DFT results

PrSF (P4/nmm) | DFT (PBEsol) | lattice parameter a 3.885 Å | c-axis length 6.879 Å | calculated density 6.139 g/cc | avg. NN distance rNN 2.626 Å [lab value: a = 3.957, c = 6.923 Å (diffraction), density = 5.97 g/cm³ (tetragonal PbFCl type, X-ray density)]